Calculations on Ag3GaTe4 (space group No. 121) with MS1 yield a density of states within about 0.2 eV of the Fermi level of 0.641 states/eV per atom.
With RPA@r2SCAN, we obtain for Nb4B2SnSe (space group No. 187) a formation energy of -0.7 eV per atom.
With SevenNet-l3i5 (machine-learned potential), we obtain for KInSe2 (space group No. 166) (on the lattice of AgInSe2) an elastic constant C44 of 41.94 GPa, a Poisson's ratio (Hill average) of 0.381, a longitudinal speed of sound in a polycrystal of 4.669 km/s, a transverse speed of sound in a polycrystal of 2.051 km/s and an elastic Debye temperature of 241.8 K.
Calculations on ScPdSn (space group No. 189) (+2% uniaxial strain along [0001], other dimensions held) with WC yield a calculated band gap of 0.0 eV.
With r2SCAN, we obtain for Li6UO6 (hexalithium uranate) (space group No. 166) (+2% uniaxial strain along [1-100]) an energy relative to the unstrained cell of 1.504 meV/atom and a uniaxial stress, positive in tension of 2.161 GPa.
With rev-vdW-DF2, we obtain for WVS4 (space group No. 35) (on the lattice of WMoS4) a density of states within about 0.2 eV of the Fermi level of 0.516 states/eV per atom.
Calculations on Ru3NiCo3 (space group No. 160) with PET-OMat-S (machine-learned potential) yield a bulk modulus of 209 GPa.
Calculations on SnPt2S3Se3 (space group No. 156) (-2.4% biaxial strain in the (0001) plane, other dimensions held) with LDA yield a hole mass (harmonic mean over directions) of 0.593 m_e.
With PBEsol, we obtain for W2HfVN4 (space group No. 160) a density of 13.38 g/cm³, a mean distance to the nearest neighbour of 2.099 Å, a lattice constant a of 3.099 Å, a lattice constant c of 29.25 Å and a mean distance from the W site to its 6 nearest neighbours of 2.191 Å.
With HSE06, we obtain for Ti8Co3Cu5 (space group No. 99) (remark: doubtful) a formation energy of -0.2 eV per atom.
Calculations on HgCN2 (mercury(II) cyanamide) (space group No. 14) with LAK yield a median energy of the optical transitions of 6.878 eV.
With PBEsol, we obtain for FeCo5Ga4 (space group P4/mmm) (+1.6% biaxial strain in the (100) plane, other dimensions held) a calculated band gap of 0.0 eV.
With PET-OMat-S (machine-learned potential), we obtain for In2Ga3Sb5 (space group No. 8) an elastic Debye temperature of 212.6 K.
With HSE06+D3, we obtain for γ-nitrogen a calculated smallest direct gap of 9.374 eV and an energy relative to the R-3c structure of -0.90 meV/atom. Experimentally, N2 (Pa-3) has an optical gap of 8.5 eV (film, 6 K, VUV absorption).
Calculations on Zn3S2Se (space group P63mc) (at 2 GPa) with optB86b-vdW yield a median energy of the optical transitions of 5.899 eV.
Calculations on La4Pt3Zn (space group Pmm2) with r2SCAN yield a volume of 26 Å³ per atom.